Computed values

DFT-LDA run on RbCd2Bi2 (Pnma) finished: atomic volume = 31.2 Å³/atom
GGA-PBE run on Hg5Na13 (I4/m) finished: atomic volume = 29.9 Å³/atom
HSE run on Li2ZrBr6 (P-31c) finished: computed direct band gap = 3.75 eV
HSE run on W2CuBiO8 (P-1) finished: computed direct band gap = 2.61 eV, computed band gap with SOC = 1.92 eV, density ρ = 7.88 g/cm^3, energy above the convex hull of competing phases = 17 meV per atom; vs observed: smallest direct gap 1.95 eV (triclinic, powder, UV-vis absorption), smallest direct gap 1.97 eV (triclinic, powder, steady-state photoluminescence)
GGA-PBE run on zavaritskite (BiOF) finished: atomic volume = 15.0 Å³/atom; vs observed: volume 14.57 Å³/atom (diffraction)
the RPA on formation and cohesion (on PBEsol's orbitals) run on YNi2B2 (C2/c) finished: RPA-calculated E_form = -0.54 eV per atom
r²SCAN run on MnIr (I41/amd) finished: atomic volume = 13.6 Å³/atom; vs observed: MnIr (P4/mmm): volume 13.53 Å³/atom (diffraction)
r²SCAN run on Pt3YbRb (P-3m1) finished: density ρ = 11.94 g/cm^3, E_coh = 4.64 eV per atom, density of states at the Fermi energy = 1.15 per eV per atom
GGA-PBE run on RhCoMnGe (F-43m) finished: density ρ = 9.23 g/cm^3, energy above the convex hull of competing phases = 27 meV per atom, E_coh = 4.89 eV per atom, density of states at the Fermi energy = 0.28 per eV per atom
r²SCAN run on RuSrKO4 (Cmcm) finished: E_form = -1.91 eV per atom
GGA-PBE run on Be5Ni3Si (P3m1) finished: density ρ = 4.98 g/cm^3, energy above the convex hull of competing phases = 50 meV per atom, E_coh = 4.50 eV per atom, density of states at the Fermi energy = 0.35 per eV per atom
r²SCAN run on MgZrN2 (Fd-3m) finished: E_form = -1.59 eV per atom
r²SCAN+rVV10 run on ScBr2F (Immm) finished: atomic volume = 24.5 Å³/atom
r²SCAN run on C3N4 (I-43d), no spin finished: E_form = 0.69 eV per atom
r²SCAN run on Fe2BaS3 (Amm2) finished: density ρ = 4.25 g/cm^3, E_coh = 4.61 eV per atom
r²SCAN+U run on MnNa2Br4 (Cmmm) finished: E_form = -1.57 eV per atom